DFT results

| formula | space group | measured | theory | result |
|---|---|---|---|---|
| hafnium oxide (HfO2) | Pc | HfO2 (monoclinic, P21/c): smallest direct gap 5.61 eV (powder, 300 K, diffuse reflectance); HfO2 (phase not stated): density 10 g/cm³ | PBE0 | computed smallest direct gap 6.78 eV; mass density 10.33 g cm⁻³ |
| Al6ZnCa3O13 | R3m | - | r²SCAN | magnetic moment 0.00 μ_B/atom |